Computed values

the RPA on formation and cohesion (on r2SCAN's orbitals) predicts that B2 TiFe (remark: from hcp Ti) has a RPA energy of formation ΔEf of -0.36 eV/atom. In experiments on it, the formation enthalpy is -45 kJ/mol (298 K, solution calorimetry in liquid Al).